According to MACE-MPA-0 (machine-learned potential), CdZn2O3 in P3m1 has a formation enthalpy of -1.39 eV atom⁻¹.
According to PBEsol, PbFCl-type CaFCl has a lowest q = 0 optical phonon frequency ν_opt (minus sign if imaginary) of 139.4 cm^-1.
According to mBEEF, NbRuSi in P-62m has a D(E) averaged from about 0.2 eV below to about 0.2 eV above EF of 0.693 states/eV per atom.
According to BEEF-vdW, Ru4NiCu3Al8 in Amm2 has a D(E) averaged from about 0.4 eV below to about 0.4 eV above EF of 0.345 states/eV per atom.
At the HSE06 level, NaBaCdP in P4/nmm shows a formation enthalpy of -0.37 eV atom⁻¹.
At the r2SCAN level, MgPd4O8 in R-3m shows an atomic volume of 12.4 Å³/atom.
In experiments on TiS3 (P21/m), the optical gap is 1.07 eV (at an unstated temperature, from the photocurrent's spectrum, on interconnected ribbons). According to rev-vdW-DF2, titanium trisulfide (TiS3) in P2_1/m has a calculated minimum direct band gap of 0.290 eV.
At the MS-PBEl level, BiRuF6 in R-3 (remark: doubtful: it includes the strain energy of another functional's geometry) shows a formation enthalpy of -1.79 eV atom⁻¹.
According to PET-OMat-S (machine-learned potential), CsNa2P in Pmmn has a modulus of rigidity (Hill average) of 7.88 GPa, a Hill Young's modulus EH of 19.90 GPa, a Hill-averaged Poisson ratio of 0.262, a polycrystalline longitudinal sound velocity of 3.034 km/s, a transverse elastic wave velocity in the polycrystal of 1.722 km/s and an elastic-constant Debye temperature TD of 178.1 K.
According to r2SCAN, CuPN2 in I-42d (-2.4% uniaxial strain along [001]) has an electron effective mass m* of 0.40 m₀.
At the r2SCAN+D3(BJ)-ATM level, V3Se in I-42m shows a formation enthalpy of -0.33 eV atom⁻¹.
According to r2SCAN, ordered CuAl0.5Ga0.5S0.5Se1.5 in P1 has a B0 of 75 GPa.